First-principles data

DFT-r2SCAN predicts that InZnCa [P6₃/mmc] has an atomic volume of 23.7 Å^3/atom.
r2SCAN+rVV10 predicts that Sc₂CF₂ [Pmmn] has an atomic volume of 12.9 Å^3/atom.
DFT-r2SCAN gives SrPdIn [Pnma] an atomic volume of 24.9 Å^3/atom.
r2SCAN+rVV10 predicts that NaHg2TaBr6 [Fm-3m] has an atomic volume of 31.4 Å^3/atom.
DFT-r2SCAN gives Zr2MnGe2 [P4/mbm] an atomic volume of 18.0 Å^3/atom.
r2SCAN+rVV10 gives LiH₅TeO₆ [P1] an atomic volume of 8.2 Å^3/atom.
r2SCAN+U gives Cs₃NiO₅Se [P1̄] an atomic volume of 24.5 Å^3/atom.
When PtZrSi (Pnma) is measured, the volume is 16.17 Å³/atom (295 K, diffraction). DFT-r2SCAN predicts that PtZrSi [P6̄2m] has an atomic volume of 16.4 Å^3/atom.
In experiments on SmKS2 (R-3m), the volume is 26.78 Å³/atom (293 K, diffraction). DFT-r2SCAN predicts that SmKS₂ [R3̄m] has an atomic volume of 27.1 Å^3/atom.
r2SCAN+rVV10 gives InPdMg [Pm] an atomic volume of 20.4 Å^3/atom.
DFT-HSE06 predicts that MoLiF₄ [Cmmm] has an atomic volume of 12.1 Å^3/atom.
In experiments on PtI4 (Pbca), the volume is 34.80 Å³/atom (diffraction). r2SCAN+rVV10 predicts that γ-PtI₄ has an atomic volume of 35.8 Å^3/atom.
r2SCAN+rVV10 predicts that LuTlO₂ [R3̄m] has an atomic volume of 16.4 Å^3/atom.
Measurements on Al2O3 (R-3c) find a volume of 8.49 Å³/atom (diffraction). DFT-r2SCAN predicts that corundum (Al₂O₃) (treated as non-magnetic) has an atomic volume of 8.5 Å^3/atom.
DFT-r2SCAN gives NiSc₅Si₂ [Ima2] an atomic volume of 19.2 Å^3/atom.
DFT-r2SCAN predicts that Na2Cu2Si2O7 [C2] has an atomic volume of 12.0 Å^3/atom.